DFT results

Calculations on C13H14Co (Pc) with HSE06 yield a calculated energy gap of 2.36 eV. With HSE06, we obtain for Sm₄Ge₃S₁₂ (No. 161) (remark: 4f levels left out) a calculated energy gap of 2.94 eV. With HSE06, we obtain for KRh(SeO₄)₂ (No. 148) a calculated energy gap of 3.88 eV. With r2SCAN+rVV10, we obtain for CsAmTe₄ (cesium americium telluride) (No. 125) a calculated energy gap of 0.00 eV. With HSE06, we obtain for Ba3Al2Se6 (C2/c) a calculated energy gap of 3.49 eV. Calculations on Mn(C₃H₆O)₂(SCN)₂ (No. 2) with HSE06 yield a calculated energy gap of 3.88 eV. Calculations on NaPbFeO₄ (sodium lead iron oxide) (No. 26) with HSE06 yield a calculated energy gap of 2.04 eV. Calculations on Sc₃Rh₂Al₉ intermetallic (No. 71) with r²SCAN yield a calculated energy gap of 0.00 eV. Calculations on Rh2Pd2Pt3 (C2/m) with r²SCAN yield a calculated energy gap of 0.00 eV. With HSE06, we obtain for Au₇Zn₂Al intermetallic (No. 15) a calculated energy gap of 0.00 eV. Calculations on RaCa4Te5 (C2/m) with r2SCAN+rVV10 yield a calculated energy gap of 1.90 eV. With HSE06, we obtain for CoCrN₂ (cobalt chromium nitride) (No. 160) a calculated energy gap of 0.00 eV. Calculations on CrNbSe₅ (chromium niobium selenide) (No. 11) with HSE06 yield a calculated energy gap of 0.00 eV. Measurements on Al (phase not stated) find a band gap of 0 eV (a metal, no gap). With r²SCAN, we obtain for Al (No. 139) a calculated energy gap of 0.00 eV. Calculations on Rb₂Cd₃O₄ (rubidium cadmium oxide) (No. 15) with HSE06 yield a calculated energy gap of 2.06 eV. With r²SCAN, we obtain for AgIn4Sn (Fddd) a calculated energy gap of 0.00 eV. Calculations on CaMg2Bi2 (P-3m1) with GW (G0W0@r2SCAN) yield a calculated energy gap of 1.48 eV. Calculations on CuGaHfSe₃ (copper gallium hafnium selenide) (No. 63) with HSE06 yield a calculated energy gap of 1.17 eV. With HSE06, we obtain for YBiS₃ (yttrium bismuth sulfide) (No. 11) a calculated energy gap of 2.17 eV. With HSE06, we obtain for LuCuS₂ (lutetium copper sulfide) (No. 156) a calculated energy gap of 2.41 eV. Calculations on Ca4RhO6 (R-3c) with HSE06 yield a calculated energy gap of 1.46 eV. With HSE06, we obtain for GaVO₃ (gallium vanadium oxide) (No. 63) a calculated energy gap of 3.50 eV. Calculations on La₂GeTaN₅ (No. 36) with HSE06 yield a calculated energy gap of 1.46 eV. Calculations on NaGa(NH₂)₄ (No. 14) with HSE06 yield a calculated energy gap of 4.50 eV. When SrRuO3 (Pnma) is measured, the band gap is 0 eV (a metal, no gap). Calculations on SrRuO₃ (strontium ruthenium oxide) (No. 194) with HSE06 yield a calculated energy gap of 0.53 eV. With HSE06, we obtain for CoGaSn₂Te (cobalt gallium tin telluride) (No. 123) a calculated energy gap of 0.00 eV. Calculations on CsNaAsH (No. 156) with HSE06 yield a calculated energy gap of 1.69 eV. With r²SCAN, we obtain for Y₃O₃Se (No. 148) a calculated energy gap of 0.67 eV. Calculations on Mg₂Rh₄GaSn intermetallic (No. 123) with r²SCAN yield a calculated energy gap of 0.00 eV. Calculations on MnIn₂Br₆Cl₂ (No. 12) with r2SCAN+U+rVV10 yield a calculated energy gap of 2.67 eV. Calculations on SmSbTe (No. 129) with HSE06 (remark: 4f levels left out) yield a calculated energy gap of 0.00 eV. With HSE06, we obtain for C₁₀H₇N₅O₂ (No. 9) a calculated energy gap of 2.38 eV.